Calculated properties

Task: estimate the r²SCAN+U result for AlVO₂(BO₃) in Cmc2₁.
Answer: magnetization M 0.00 μB per atom

Task: estimate the r²SCAN+rVV10 result for Cd₄TlBiAs₄ in P2/m.
Answer: magnetization M 0.00 μB per atom

Task: estimate the HSE06 result for Ru₂TaIn in Fm3̄m.
Answer: theoretical minimum vertical gap between the valence and conduction bands 0.47 eV

Task: estimate the r2SCAN result for AuInGa₂O₆ in Cmmm.
Answer: formation energy -1.54 eV atom⁻¹

Task: estimate the r2SCAN result for MgTa₂N₄ in Fd3̄m.
Answer: density ρ 8.66 g cm⁻³, energy above the lowest-energy combination of other phases 32 meV atom⁻¹ and cohesive energy per atom 6.52 eV atom⁻¹

Measurements on MoS2 (2H monolayer, P63/mmc) find an ionisation energy of 6.02 eV (monolayer, UPS).
Task: estimate the r²SCAN+rVV10 result for the (0001) surface plane of molybdenite (molybdenum disulfide) in P6₃/mmc.
Answer: valence band maximum below the vacuum level 5.70 eV

Experiment gives NbC (Fm-3m) a density of 7.6 g/cm³ (given as specific gravity) and a cohesive energy of 8.31 eV per atom (NaCl type).
Task: estimate the r2SCAN result for rock-salt niobium carbide.
Answer: density ρ 7.74 g cm⁻³, energy above the lowest-energy combination of other phases 7 meV atom⁻¹, cohesive energy per atom 7.66 eV atom⁻¹ and Fermi-level density of states 0.35 per eV per atom

Q: What does r2SCAN give for Tl₂HgGeTe₄ in I4̄2m?
A: The clamped-ion permittivity ε∞ computed with the r2SCAN functional is 14.04.

Task: estimate the r²SCAN+rVV10 result for IrO₃ (iridium trioxide) in P4₂/mnm.
Answer: cell volume per atom 11.4 Å³/atom

Task: estimate the r2SCAN result for Cu₅NbO₄ in P1.
Answer: density ρ 6.16 g cm⁻³, energy above the lowest-energy combination of other phases 80 meV atom⁻¹, cohesive energy per atom 4.89 eV atom⁻¹ and Fermi-level density of states 0.02 per eV per atom

Q: What does r²SCAN+rVV10 give for CoGaNbS₄ in Pnnm?
A: The maximum local magnetic moment is 2.10 Bohr magnetons, the μ_0M_s is 0.00 T and the magnetic energy difference ΔE = E_other − EFM (lowest-energy other order) is -131 meV per magnetic atom.

Q: What does r2SCAN give for CaAlO₂ in P2₁/c?
A: The cell volume per atom is 12.7 Å³/atom.

Task: estimate the r2SCAN result for Gd₄O₅ in P3̄m1.
Answer: formation energy -3.39 eV atom⁻¹

Q: What does HSE06 give for Be₄Ni₃Al₅O₁₆ in P1?
A: The theoretical minimum vertical gap between the valence and conduction bands is 2.37 eV, the density ρ is 4.32 g cm⁻³ and the energy above the lowest-energy combination of other phases is 57 meV atom⁻¹.

Task: estimate the r2SCAN result for IrSe₂ (iridium diselenide) in P3̄m1.
Answer: formation energy -0.31 eV atom⁻¹

Task: estimate the HSE06 with spin-orbit coupling result for Sc₂GeTe in R3̄m.
Answer: Eg(HSE06) − Eg(HSE06+SOC) 0.00 eV

Task: estimate the r2SCAN result for PtGaSi₂ in R3̄m.
Answer: density ρ 7.48 g cm⁻³, energy above the lowest-energy combination of other phases 44 meV atom⁻¹, cohesive energy per atom 4.85 eV atom⁻¹ and Fermi-level density of states 0.24 per eV per atom

Task: estimate the r²SCAN+rVV10 result for PdH₂S₄O₁₄ in P2₁/c (remark: the magnetic order is undecided).
Answer: maximum local magnetic moment 1.40 Bohr magnetons, μ_0M_s 0.09 T and magnetic energy difference ΔE = E_other − EFM (lowest-energy other order) 0.0 meV per magnetic atom

Task: estimate the r2SCAN result for V₃BO in Cmcm.
Answer: formation energy -1.20 eV atom⁻¹

Task: estimate the r2SCAN result for V2SnC MAX phase in P63/mmc (remark: the magnetic order is undecided).
Answer: magnetization M 0.00 μB per atom

Task: estimate the r2SCAN result for V₃Ni₂Si in Fd3̄m (spin polarisation off).
Answer: formation energy -0.31 eV atom⁻¹

Q: What does r2SCAN give for TaMo₂N₃ in C2/m?
A: The cell volume per atom is 11.4 Å³/atom.

Task: estimate the r2SCAN result for the (1 5 0) surface plane of Rh₂O₃ (rhodium(III) oxide) in Immm.
Answer: WF 5.17 eV

Task: estimate the r2SCAN result for Cu₃NbO₆ in Ia3̄.
Answer: bulk modulus K 180 GPa

Q: What does r2SCAN give for Cr₂WO₇ in Cm?
A: The bulk modulus K is 168 GPa.

Measurements on ScCo2Sn (Fm-3m) find a saturation moment per atom of 0.255 μB (at 4.2 or 5 K). Measurements on ScCo2Sn (Fm-3m) find an ordered moment of 0.55 μB (for Co, magnetization at 5 K).
Q: What does r2SCAN give for ScCo₂Sn in I4/mmm?
A: The maximum local magnetic moment is 1.31 Bohr magnetons, the μ_0M_s is 0.12 T, the unsigned degree of spin polarisation at EF is 25 % and the magnetic energy difference ΔE = E_other − EFM (lowest-energy other order) is -38 meV per magnetic atom.

Task: estimate the r²SCAN+rVV10 result for Rb₃SbTe₃Se in R3m.
Answer: formation energy -0.86 eV atom⁻¹

Task: estimate the r2SCAN result for MnNiGe in F4̄3m.
Answer: maximum local magnetic moment 3.54 Bohr magnetons, μ_0M_s 0.91 T, unsigned degree of spin polarisation at EF 11 % and magnetic energy difference ΔE = E_other − EFM (lowest-energy other order) 116 meV per magnetic atom

Q: What does r²SCAN+rVV10 give for Hf₂Cr in P4/nmm?
A: The maximum local magnetic moment is 3.20 Bohr magnetons, the μ_0M_s is 0.00 T, the unsigned degree of spin polarisation at EF is 0.00 % and the magnetic energy difference ΔE = E_other − EFM (lowest-energy other order) is -453.2 meV per magnetic atom.

Q: What does r²SCAN+rVV10 give for SbAsSe4 in Cm?
A: The formation energy is -0.14 eV atom⁻¹.

Q: What does r²SCAN+rVV10 give for MnScCrTe₄ in Imma?
A: The cell volume per atom is 28.8 Å³/atom.

Q: What does r²SCAN+rVV10 fit to orders give for K4Cr4Te7Se in R3m?
A: The magnon bandwidth from energy mapping is 105 meV, the Weiss constant from a fit to ordered spin states is 406 K and the mean-field estimate of the Curie point from Jij fitted to spin-configuration energies is 406 K.